Benchmark for Ca5VN5 (Pbcm)

Volume. Calculations give 15.26 Å³/atom with r²SCAN. Experiment gives 15.46 Å³/atom (295 K, diffraction).